DFT results

Au4 In1 Sn1 in R3, rhombohedral
functional: PET-OMAD-S (machine-learned potential)
volume: 19.5 Å³ per atom

CoNiCuSn in P21/m, +0.75% uniaxial strain along [001]
functional: PBE
volume: 13.5 Å³ per atom

Mo1 Na1 S3 in Pm$\bar{3}$m, cubic, at 6 GPa
functional: LDA
volume: 19.1 Å³ per atom

orthorhombic dinickel germanide
functional: r2SCAN
volume: 11.6 Å³ per atom

C3 N3 Ru2 Ta4 in P$\bar{6}$2m, hexagonal
functional: PBE
volume: 10.8 Å³ per atom

Y2Si2O7 in P21/m, +2% uniaxial strain along [100]
functional: PET-OMat-S (machine-learned potential)
volume: 13.3 Å³ per atom
measured: unstrained Y2Si2O7 (P21/m): volume = 12.79 Å³/atom (diffraction)

ordered Ga$_{0.2}$Al$_{0.8}$N in R3m, rhombohedral
functional: PET-OMat-S (machine-learned potential)
volume: 10.9 Å³ per atom

HgZnSSe in P3m1
functional: MACE-MPA-0 (machine-learned potential)
volume: 25.3 Å³ per atom